As measured, Rb3TlCl6 (P21/c) has a volume of 31.35 Å³/atom (diffraction). At the r2SCAN+rVV10 level, Rb3TlCl6 in P21/c shows an average volume per atom of 30.6 Å^3/atom. At the r2SCAN+U level, Co(SO4)2 in P1 shows an average volume per atom of 13.0 Å^3/atom.